At the RPA@PBEsol level, L10 FePt (P4/mmm, No. 123) (remark: not the ground state; doubtful: it includes the strain energy of another functional's geometry) shows an energy of formation of -0.3 eV per atom. In experiments on it, the formation enthalpy is -0.238 eV per atom (give or take 0.02).
At the DFT-PBEsol level, K4WO5 (I4) shows an energy of formation of -2.0 eV per atom.
According to TM, Mo₄Ru₃Nb₂ (P3̄m1, No. 164) (remark: doubtful: it includes the strain energy of another functional's geometry) has an energy of formation of 0.1 eV per atom.
According to SOGGA, ZrPb₂O₂Se₂ (I4/mmm, No. 139) (+3% uniaxial strain along [110], other dimensions held) has a mean electron mass of 0.24 electron masses.
At the HISS level, Co₂WNb₂Ti (I4mm, No. 107) shows a calculated band gap of 0.0 eV.
At the revM11 level, ZrCu₂Cs₂Te₄ (C222, No. 21) (-2.25% biaxial strain in the (001) plane) shows a calculated smallest direct gap of 6.796 eV.
At the DFT-PBEsol level, BaLuP2O8 (P-3m1) (at 2 GPa) shows a volume of 15 Å³ per atom.
According to r2SCAN+D4, C16H28CuN2O2 (C2/c) (-2.25% biaxial strain in the (100) plane) has a largest spin moment on one atom of 0.614 μB.
At the PET-OMat-S (machine-learned potential) level, CuCoWNb (Pmm2, No. 25) (remark: without LO-TO splitting) shows a top optical phonon of 256 cm⁻¹.
According to PET-OMat-S (machine-learned potential), AuCuZn2 (Pmmn) (-0.8% biaxial strain in the (001) plane) has an energy relative to the unstrained cell of 0.628 meV/atom and a mean in-plane stress, positive in tension of -0.887 GPa.
According to DFT-r2SCAN, H₂V₂O₅ (C2/m, No. 12) has a density of states within about 0.2 eV of the Fermi level of 0.206 states/eV per atom, a spin polarisation near the Fermi level of 100 % and a largest spin moment on one atom of 1.076 μB.
At the DFT (LDA) level, YCa₂Se₃ (P3̄m1, No. 164) shows a calculated band gap of 0.0 eV.